First-principles data

Formula, Symmetry, Case, experiment, Method, Calculated band gap [eV]
rhombohedral Ga3InP4, "R3m, no. 160", -, -, LAK, 1.92
monoclinic CuCo2Ru, "Cm, no. 8", +3% isotropic strain within the (100) plane, -, DFT (LDA), 0.00
monoclinic In2SeS, "Pm, no. 6", "Pm chemical order, 50% hetero-pairs", -, HSE06@PBE, 1.15
Zr2Fe3Ge, P63/mmc, -1.2% biaxial strain in the (0001) plane, -, DFT-r2SCAN, 0.00
monoclinic GeCSe4, "C2/m, no. 12", pressure: 6 GPa, -, HSEsol, 0.00
tetragonal PbLi2NAs, "P4/mmm, no. 123", -, -, RPBE, 0.00
hexagonal W2Hf3Si3, "P63/mcm, no. 193", -, -, DFT-PBE, 0.00
trigonal PbSi7C8, "P3m1, no. 156", -, -, DFT-HSE06, 0.86
monoclinic Nb2AsP, "Pc, no. 7", pressure: 6 GPa, -, DFT-r2SCAN, 0.00
cubic SnZrBa2O6, "Fm-3m, no. 225", -, "BaZr0.5Sn0.5O3 (alloy, Pm-3m): band gap 4.2 eV (UV-vis diffuse reflectance at room temperature)", DFT-HSE06, 5.34
cubic Zn2Ti, "Fd-3m, no. 227", starting from the Fd-3m phase, -, DFT (LDA), 0.00
beta-Sc3LaB4O12, "R32, no. 155", "-3% [1-100] uniaxial strain, lateral dimensions fixed", -, DFT-PBEsol, 4.45
HfSnS4, P-3m1, +0.5% uniaxial strain along [11-20], -, HSE06@PBE, 1.80
cubic perovskite TiBaO3, -, uniaxial [111] strain of -3.6%, "unstrained TiBaO3 (Pm-3m): band gap 3.41 eV (thermal gap from high-temperature equilibrium conductivity (above 600 C), conductivity minimum vs PO2)", GW (G₀W₀@PBE), 2.92
Cs2PbSnBr6, P4/mmm, -, -, DFT-PBEsol, 0.98
monoclinic SnGe2O6, "C2, no. 5", "+2.4% equibiaxial strain in (001), other strain components zero", -, HSE06@PBE, 4.45
rhombohedral Zn2MgO3, "R3, no. 146", "+2.4% equibiaxial strain in (0001), other strain components zero", "Zn2MgO3 (alloy, P63mc): band gap 3.99 eV (film, optical transmission)", DFT-PBE, 1.58
cubic TiO2, "Fd-3m, no. 227", -, TiO2 (phase not stated): band gap 3.0 eV (298 K), DFT-r2SCAN, 3.78
trigonal GaCBr, "P-3m1, no. 164", using the GaCI cell parameters, -, DFT (LDA), 0.00
Bi2Te3, -, 2D slab, -, revPBE+D3(BJ), 1.13
trigonal GaY2N3, "P-3m1, no. 164", pressure: 10 GPa, -, HSE06@PBE, 1.94
FeAl2B6, C2/m, -, -, DFT-r2SCAN, 0.00
SiPI, Ima2, -, -, PW91, 0.19
wurtzite GaP, "P63mc, no. 186", -, "GaP (P63mc): band gap 2.19 eV (nanostructure, film, 10 K, photoluminescence excitation)", DFT-HSE06, 1.99
tetragonal NbZrSr2O6, "P4/mmm, no. 123", -, -, DFT-PBEsol, 0.00
MgGaAlO4, Imma, -2.4% uniaxial strain along [100], -, PBE+D4, 4.03
hexagonal AlInO3, "P63/mmc, no. 194", +2% isotropic strain within the (10-10) plane, -, DFT-r2SCAN, 2.88
monoclinic Zn3HgS4, "Cm, no. 8", -, -, HSE06@PBE, 2.11
monoclinic VNaS2, "C2/m, no. 12", "+4.5% equibiaxial strain in (001), other strain components zero", -, DFT-PBEsol, 0.00
tetragonal Al2Ga3N5, "I-4m2, no. 119", uniaxial [100] strain of +1%, "Al0.4Ga0.6N (alloy, wurtzite, P63mc): band gap 4.22 eV (film, 295 K, optical transmission)", DFT-PBE, 2.26
B2 RuAl, Pm-3m, -2.4% uniaxial strain along [001], "unstrained RuAl (Pm-3m): band gap 0 eV (metallic, no gap)", DFT-r2SCAN, 0.00
rhombohedral TiRuBi2O6, "R3, no. 146", -, -, DFT-HSE06, 1.27